{"formula": "β-sodium disulfide", "case": "(112̄0) surface plane, 6.7 Å film", "xc": "HSE06", "E_vac − E_CBM [eV]": 2.3}
{"formula": "3C-silicon carbide", "case": "(110) surface plane, 7.7 Å film, hydrogen-capped", "xc": "PBEsol+D3(BJ)", "E_vac − E_CBM [eV]": 3.1}
{"formula": "silicon", "case": "(110) surface plane, 5.8 Å film, hydrogen-capped", "xc": "PBE", "E_vac − E_CBM [eV]": 3.4}
{"formula": "β-indium monoselenide", "case": "nanosheet, 2 layers", "xc": "LDA", "E_vac − E_CBM [eV]": 4.7, "expt.": "InSe (layered, R3m): electron affinity = 4.45 eV (few layers)"}
{"formula": "ordered Si₀.₅Sn₀.₅", "sg": "R3̄m", "case": "(101̄1) surface plane, 7.1 Å film, hydrogen-capped", "xc": "PBEsol", "E_vac − E_CBM [eV]": 4.2}
{"formula": "GaVC2", "sg": "P63mc", "case": "(10-10) surface, 11.4 Å film", "xc": "PBE", "E_vac − E_CBM [eV]": 3.6}
{"formula": "ordered SnS₀.₅Se₀.₅", "sg": "Amm2", "case": "nanosheet, 2 layers", "xc": "rev-vdW-DF2", "remark": "doubtful", "E_vac − E_CBM [eV]": 3.6}
{"formula": "copper indium oxide", "sg": "R3m", "case": "(112̄0) surface plane, 6.9 Å film", "xc": "r2SCAN", "E_vac − E_CBM [eV]": 4.7}
{"formula": "TiGe₂O₆", "sg": "C2", "case": "(001) surface plane, 5.9 Å film", "xc": "HSE06", "E_vac − E_CBM [eV]": 4.5}
{"formula": "gallium(II) sulfide", "sg": "R3̄m", "case": "nanosheet, 2 layers", "xc": "rVV10", "E_vac − E_CBM [eV]": 4.4}
{"formula": "InGaAlAs₃", "sg": "P6₃mc", "case": "(101̄0) surface plane, 10.6 Å film", "xc": "PBEsol", "E_vac − E_CBM [eV]": 4.1}
{"formula": "CdTeMoO₆", "sg": "P4̄2₁m", "case": "nanosheet, 1 layer", "xc": "LDA", "E_vac − E_CBM [eV]": 5.1}
{"formula": "YSc2N3", "case": "(110) film, about 9 Å thick ({100} on the underlying cubic axes)", "xc": "PBE", "E_vac − E_CBM [eV]": 3.2}
{"formula": "Sc₄AlGaN₆", "sg": "C2/m", "case": "(010) surface plane, 9.2 Å film", "xc": "PBEsol", "E_vac − E_CBM [eV]": 2.5}
{"formula": "chalcopyrite copper indium diselenide", "sg": "I4̄2d", "case": "(110) surface plane, 8.3 Å film", "xc": "r2SCAN", "E_vac − E_CBM [eV]": 4.4, "expt.": "CuInSe2 (chalcopyrite, I-42d): electron affinity = 4.58 eV (300 K)"}
{"formula": "CuZn2As2O8", "sg": "P-1", "case": "(001) surface, 18.8 Å film", "xc": "r2SCAN", "E_vac − E_CBM [eV]": 6.1}
{"formula": "zinc-blende cadmium selenide", "case": "(110) surface plane, 17.2 Å film", "xc": "RPBE", "E_vac − E_CBM [eV]": 4.4, "expt.": "CdSe (wurtzite, P63mc): electron affinity = 4.95 eV (300 K)"}
{"formula": "1T-SnSe2", "sg": "P-3m1", "case": "sheet, 3 layers", "xc": "PBEsol+D3(BJ)+SOC", "E_vac − E_CBM [eV]": 5.3, "expt.": "SnSe2 (P-3m1): electron affinity = 5.18 eV (n-type)"}
{"formula": "tetradymite-type Sb₂SeTe₂", "case": "nanosheet, 3 layers", "xc": "r2SCAN", "E_vac − E_CBM [eV]": 4.3}
{"formula": "ordered Sn₀.₅Ge₀.₅O₂", "sg": "Cmmm", "case": "(010) surface plane, 6.6 Å film", "xc": "HSE06@PBE", "E_vac − E_CBM [eV]": 6.4}
{"formula": "InGaSSe", "sg": "P3̄m1", "case": "nanosheet, 3 layers", "xc": "HSEsol", "remark": "doubtful", "E_vac − E_CBM [eV]": 4.5}
{"formula": "BiSb₃SeTe₅", "case": "nanosheet", "xc": "PBEsol", "E_vac − E_CBM [eV]": 4.4}
{"formula": "β-cristobalite silica", "sg": "I4̄2d", "case": "(110) surface plane, 5.3 Å film", "xc": "PBE", "E_vac − E_CBM [eV]": 3.1, "expt.": "SiO2 (phase not stated): electron affinity = 0.9 eV"}
{"formula": "NaBeAs", "sg": "P6₃/mmc", "case": "(112̄0) surface plane, 7.6 Å film", "xc": "PBEsol", "E_vac − E_CBM [eV]": 3.1}